ScInGeSiO7 [#1] was studied in LAK (remark: doubtful: it includes the strain energy of another functional's geometry), where its energy of mixing from In2GeSiO7 and Sc2GeSiO7 in the Cm structure equals 0.827 meV/atom.
The (100) surface plane of Si3CGe2 [#44] (slab thickness = 3.6 Å) was studied in DFT (PBEsol), where its surface energy equals 0.93 J/m².
Within DFT-LDA, In2Al5 [#12] is found to have a shortest distance between two atoms of 2.720 Å.
MgGePAs [#160] was studied in DFT (PBEsol), where its lattice constant a equals 4.018 Å, its lattice constant c equals 20.32 Å, its density equals 3.557 g/cm³, its mean distance to the nearest neighbour equals 2.423 Å and its shortest distance between two atoms equals 2.349 Å.
Within DFT-LDA, TaSiC2 [R3m] is found to have a density of states within about 0.2 eV of the Fermi level of 0.393 states/eV per atom and a mean Fermi velocity of 3.700 10⁵ m/s.
Within DFT (PBEsol), a Ge(Al) center (site 4 of 5) in TiMoAl10 [#149] (1 out of 30) is found to have a lattice constant a of 4.910 Å, a lattice constant c of 8.963 Å, a mean distance from the doped site to its 12 nearest neighbours of 2.808 Å and a change in volume per atom of 0.014 %.
LaTiGe2 [Cmcm] was studied in r2SCAN meta-GGA, where its density of states within about 0.4 eV of the Fermi level equals 0.608 states/eV per atom.
Within r²SCAN+D3(BJ), a neutral Ta vacancy in 2H-TaSe2 [P63/mmc] (24-atom cell, Ta-rich) is found to have a defect formation energy of 4.27 eV.
The (100) surface plane of TiMoAl4 [#10] (slab thickness = 6.1 Å) was studied in DFT (PBE), where its mean distance to the nearest neighbour equals 2.693 Å, its distance between the film's outermost nuclei equals 4.373 Å and its shortest distance between two atoms equals 2.620 Å.
Within DFT (PBEsol), Ti3Cr2N5 [#12] is found to have a lattice constant a of 9.248 Å, a lattice constant b of 4.176 Å, a lattice constant c of 6.538 Å, a density of 5.872 g/cm³, a mean distance to the nearest neighbour of 2.050 Å and a β of the conventional cell of 134.6 °.
Within DFT-LDA, a Nb(Ti) center (6-fold site) in 312 MAX phase Ti3C2Ge (1 out of 24) is found to have a density of states within about 0.4 eV of the Fermi level of 0.317 states/eV per atom.
Within HSE06 hybrid DFT, a Vac(K)^{0} center in CsKO [#216] (48 atoms per supercell) is found to have a calculated widest gap near the Fermi level of 2.783 eV, a calculated gap between filled and empty levels of 0.264 eV, a net spin moment of the cell of 1 μB and a largest spin moment on one atom of 0.074 μB.
The (100) surface plane of Sc2O3 (scandium(III) oxide) [#12] (slab thickness = 22.6 Å) was studied in DFT (PBE), where its electron affinity equals 2.55 eV.
Sn4GeC3 [#215] was studied in PET-OMAD-S (machine-learned potential), where its volume equals 18.7 Å³ per atom.
The (110) surface plane of OsRuB4 [#25] (slab thickness = 12.2 Å) was studied in r2SCAN meta-GGA, where its work function equals 5.43 eV.
Within PET-OMat-S (machine-learned potential), the (11-20) surface plane of Cd2AsBr [#156] (slab thickness = 6.7 Å) is found to have a surface energy of 0.15 J/m².
The (10-10) surface plane of RuAl2 [#164] (slab thickness = 19.8 Å) was studied in DFT (PBE), where its density of states within about 0.2 eV of the Fermi level equals 0.603 states/eV per atom.
The (11-20) surface of NiAl3 [R-3m] (7.2 Å film) was studied in MEAM (force field), where its surface energy equals 1.15 J/m².
Mg2ZnS3 [Immm] was studied in DFT (PBE), where its lattice constant a equals 3.670 Å, its lattice constant b equals 5.192 Å and its lattice constant c equals 10.99 Å.
ordered HfSn0.5Ge0.5O4 [#6] was studied in DFT (PBEsol) (remark: doubtful), where its hole mass (harmonic mean over directions) equals 3.557 m_e.
In3Ga2AlAs6 [P3m1] was studied in DFT (PBEsol), where its volume equals 25.4 Å³ per atom.
Within SevenNet-0 (machine-learned potential), ordered TaNbMo0.5W0.5P3 [#38] is found to have a bulk modulus of 197 GPa.
Sn (elemental tin) [#194] was studied in PET-OMAD-S (machine-learned potential), where its volume equals 34.8 Å³ per atom. In the lab, Sn (I41/amd) shows a volume of 27.05 Å³/atom (diffraction).
A Sb(Te)^{0} center (next to 4 Bi and 2 Sb) in a sheet of BiSbTe3 (20 atoms per supercell) was studied in HSE06 hybrid DFT (remark: doubtful), where its calculated widest gap near the Fermi level equals 0.817 eV, its net spin moment of the cell equals 0.500 μB and its largest spin moment on one atom equals 0.084 μB.
The (001) surface plane of η-AuSn4 [#68] (slab thickness = 13.0 Å) was studied in r2SCAN meta-GGA, where its work function equals 4.26 eV.
VOClBr [Imm2] was studied in PBE+D3(BJ), where its energy of formation equals -1.58 eV per atom.
Within PET-OMat-S+D3(BJ) (machine-learned potential), ordered Sn0.5Ge0.25Si0.25 [#160] is found to have a volume of 28.0 Å³ per atom.
MnCoP [P-62m] was studied in r2SCAN meta-GGA, where its largest spin moment on one atom equals 3.115 μB.
A Vac(Mg)^{0} center in perovskite potassium trifluoromagnesate (40-atom supercell, elemental reference states) was studied in SevenNet-0+D3(BJ) (machine-learned potential), where its defect formation energy equals 12.22 eV.
Within DFT (PBEsol), the (110) surface plane of L10 NiFe [#123] (slab thickness = 5.2 Å) is found to have a net moment of 1.71 μB per atom.
Within PBE+D3(BJ), a Sn(In) center (site 2 of 2) in ordered In0.25Ga0.75Se [#156] (1 out of 6) (remark: doubtful) is found to have a net spin moment of the cell of 0.250 μB and a largest spin moment on one atom of 0.041 μB.
Within PET-MAD-S 1.6 (machine-learned potential), the (010) surface plane of Mo3Al [#71] (slab thickness = 8.8 Å) is found to have a surface energy of 2.74 J/m².